First-principles data

C$_{16}$H$_8$O$_3$ [P2$_1$2$_1$2$_1$]
functional: r2SCAN+rVV10
atomic volume: 9.7 A^3/atom

Y2RePt3Si4 [P-4m2], +1.5% biaxial strain in the (001) plane
functional: r²SCAN
atomic volume: 17.4 A^3/atom

AgCuHgGeS$_4$ [I$\bar{4}$], -2% uniaxial strain along [100]
functional: PBEsol
atomic volume: 20.8 A^3/atom

CrFCl$_2$ [Immm]
functional: vdW-DF-C09
atomic volume: 17.5 A^3/atom

Sr$_3$In$_2$O$_6$ [I4/mmm], +1.5% biaxial strain in the (001) plane
functional: PBEsol
atomic volume: 15.9 A^3/atom

Pt$_2$Si$_3$ [P6$_3$/mmc], +0.5% uniaxial strain along [11-20]
functional: PET-OMat-S (machine-learned potential)
atomic volume: 16.3 A^3/atom

Fe$_3$Ni$_5$ [R$\bar{3}$m], at 2.5 GPa
functional: r²SCAN
atomic volume: 10.9 A^3/atom

A-type Y$_2$O$_3$
functional: r²SCAN
atomic volume: 13.5 A^3/atom
measured: Y2O3 (Ia-3): volume = 14.87 Å³/atom (diffraction)

AgF$_2$ [Immm], +3% biaxial strain in the (010) plane
functional: vdW-DF-cx
atomic volume: 14.2 A^3/atom
measured: unstrained AgF2 (Pbca): volume = 13.80 Å³/atom (diffraction)

HfAuZn$_4$ [P6/mmm]
functional: PBEsol
atomic volume: 15.4 A^3/atom

rock-salt TiC [Fm$\bar{3}$m], -0.5% uniaxial strain along [110]
functional: MEAM (force field)
atomic volume: 10.8 A^3/atom
measured: unstrained TiC (Fm-3m): volume = 10.13 Å³/atom (diffraction)

CsSrBi [P4/nmm], at 1 GPa
functional: PBEsol+D3(BJ)
atomic volume: 42.7 A^3/atom